First-principles data

formula  space group  case  theory  remark  result  experimental value
wurtzite beryllium telluride  P63mc  -  HSE03  -  theoretical band gap 2.75 eV  BeTe (F-43m): band gap 2.8 eV (indirect)
NiCu2Al  F-43m  at 1.5 GPa  rVV10  without LO-TO splitting  top optical phonon 302 cm-1  -
PbGeAs2  R3m  -  vdW-DF  doubtful: it includes the strain energy of another functional's geometry  energy of formation 0.12 eV/atom  -
In2PAs  P-4m2  -  DFT-PBE  without LO-TO splitting  top optical phonon 280 cm-1  -
ordered W0.25Mo0.75SSe  Pm  -  HSE06@PBE  -  theoretical smallest direct gap 1.613 eV  -
YSc2InN4  I4/mmm  -  DFT-PBEsol  doubtful  mean electronic relative permittivity 10.39  -
AgAlNCl  R3m  -  DFT-PBE  doubtful: it includes the strain energy of another functional's geometry  energy of formation 0.18 eV/atom  -
VZrSe4  P-6m2  on the lattice of VReSe4  rev-vdW-DF2  -  mean distance to the nearest neighbour 2.559 Å; mean distance from the Zr site to its 6 nearest neighbours 2.633 Å  -
Sc2HfSiO7  Cm  -  SevenNet-l3i5 (machine-learned potential)  -  shear modulus (Hill average) 43.84 GPa; Young's modulus (Hill average) 117.5 GPa; Poisson's ratio (Hill average) 0.340; longitudinal speed of sound in a polycrystal 6.260 km/s; transverse speed of sound in a polycrystal 3.079 km/s; elastic Debye temperature 434.1 K  -
rhombohedral aluminum fluoride  -  -  optB88-vdW  -  volume 10.5 Å³/atom  volume 10.90 Å³/atom (diffraction)
Pb4SeSTe2  P4/mmm  -  GFN1-xTB (tight binding)  without LO-TO splitting  top optical phonon 123 cm-1  -
Mo3ReS5Se3  P3m1  +0.8% biaxial strain in the (0001) plane  PBE+D3(BJ)  -  net moment 0.04 μB/atom  -
VW  Cmmm  -  DFT-PBEsol  -  density of states within about 0.2 eV of the Fermi level 0.915 states/eV per atom; mean Fermi velocity 4.860 10⁵ m/s  -
Co2AuCu3Sn6  P312  -  DFT-PBE  -  density of states within about 0.4 eV of the Fermi level 0.508 states/eV per atom  -
MgPbO3  R3c  -  r2SCAN+rVV10  -  mean electron mass 0.29 m_e  -
Ba2LaNbO6  Pmm2  -  SevenNet-0 (machine-learned potential)  -  volume 18.9 Å³/atom  Ba2LaNbO6 (C2/m): volume 15.61 Å³/atom (300 K, diffraction)
CaSnZn2O4  C2/m  -  DFT-PBE  -  energy of formation -1.53 eV/atom  -
Cu2GaScO4  P-3m1  -  DFT-PBEsol  doubtful  hole mass (harmonic mean over directions) 1.180 m_e  -
H-phase Ti2AlN  -  -  DFT-PBEsol  -  volume 12.9 Å³/atom  -
NbWTe4  P-6m2  -1% uniaxial strain along [1-100]  rev-vdW-DF2  -  density of states within about 0.2 eV of the Fermi level 0.603 states/eV per atom; energy relative to the unstrained cell 0.912 meV/atom; uniaxial stress, positive in tension -0.996 GPa  -
GeCu2O4  I-42m  -  AM05  -  energy of formation -0.80 eV/atom  -
CuSe (copper(II) selenide)  P63mc  -  r2SCAN+rVV10  doubtful: it includes the strain energy of another functional's geometry  energy relative to the P63/mmc structure 12.31 meV/atom  -
WMo2ReS8  Imm2  -  optB88-vdW  -  energy of formation -0.95 eV/atom  -
NiCu2Zn  P4/mmm  +3% uniaxial strain along [001]  DFT (r2SCAN)  -  density of states within about 0.2 eV of the Fermi level 0.280 states/eV per atom; energy relative to the unstrained cell 4.133 meV/atom; uniaxial stress, positive in tension 3.662 GPa  -
KBiHf2O6  Amm2  -  BLYP  -  theoretical smallest direct gap 3.873 eV  -
orthorhombic-I hafnium oxide  Pbca  -1.6% biaxial strain in the (001) plane  DFT-PBEsol  -  volume 11.1 Å³/atom  unstrained HfO2 (Pbca): volume 11.04 Å³/atom (diffraction)
FeMn2CSn  P4/mmm  -  MACE-MPA-0 (machine-learned potential)  -  energy of formation -0.04 eV/atom  -
ZnO (zinc oxide)  F-43m  +1% biaxial strain in the (111) plane  Tersoff (force field)  -  volume 11.9 Å³/atom  unstrained ZnO (P63mc): volume 11.80 Å³/atom (diffraction)
Ga6AsSb5  Cm  +1% biaxial strain in the (001) plane  PET-MAD-S 1.6 (machine-learned potential)  -  volume 28.3 Å³/atom  -
ε-FeSi  P213  -  DFT-PBE  -  lattice constant a 4.448 Å; density 6.336 g/cm³; mean distance to the nearest neighbour 2.277 Å; shortest distance from Si to its first shell of neighbours 2.277 Å; longest distance from Si to its first shell of neighbours 2.757 Å  a = 4.495 Å (cubic B20, X-ray diffraction), density 6.1 g/cm³ (300 K)
WMoS2Se2  P3m1  +2.4% biaxial strain in the (0001) plane, other dimensions held  LDA (VWN)  -  theoretical smallest direct gap 1.220 eV  WMoS2Se2 (alloy, P63/mmc): optical gap 1.74 eV (nanostructure, UV-Vis absorbance)
In2GaAl3N6  P3m1  -  GW (G₀W₀@PBE)  -  theoretical band gap 1.91 eV  -